Calculated properties

| Crystal | Space group | Case | Functional | Remark | Result | measured |
|---|---|---|---|---|---|---|
| SrBi2PbO6 | R3 | - | r2SCAN meta-GGA | doubtful | electron effective mass 3.53 m_e | - |
| TiTa2Mo | Pm-3m | - | LAK | doubtful: it includes the strain energy of another functional's geometry | energy relative to the Fm-3m order -7.301 meV/atom | - |
| C14H14N4O6 | P-1 | - | rVV10 | - | volume 8.8 Å³/atom | volume = 9.09 Å³/atom (100 K, diffraction) |
| LaNiGa3 | I4mm | - | RPA@r2SCAN | - | formation energy -0.64 eV/atom | - |
| CsAuC2 | P42/mmc | - | B1WC | - | volume 29.4 Å³/atom | - |
| ErCuGe | P63/mmc | - | r2SCAN-L | - | density of states within about 0.2 eV of the Fermi level 2.103 states/eV per atom; spin polarisation near the Fermi level -91.69 %; largest spin moment on one atom 2.703 μB | - |
| Ta2TiWCo8 | P-4m2 | under an applied pressure of 2 GPa | N12 | - | calculated band gap 0.00 eV | - |
| Sc2VAsO8 | Amm2 | biaxially strained by +2.25% in the (001) plane, cell otherwise fixed | r2SCAN meta-GGA | - | onset of strong absorption (10 per μm) 4.050 eV; reflectance at 589 nm 12.48 %; refractive index at 589 nm 2.092; extinction coefficient at 589 nm 0.000; refractive index at 193 nm 2.093; extinction coefficient at 193 nm 0.988 | - |
| Ba2SrI6 | P-62m | - | r2SCAN meta-GGA | - | volume 41.0 Å³/atom | - |
| Ta3VC4 | Pm-3m | -0.8% uniaxial strain along [001] | AM05 | - | density of states within about 0.2 eV of the Fermi level 0.438 states/eV per atom | - |
| Ag2Li2TiS4 | I-42m | -2% strain applied along the [001] axis | DFT (PBEsol) | - | median energy of the optical transitions 3.997 eV; energy relative to the unstrained cell 0.830 meV/atom; uniaxial stress, positive in tension -0.605 GPa | - |
| PbSnTe2 | Amm2 | - | rev-vdW-DF2 | - | formation energy -0.31 eV/atom | - |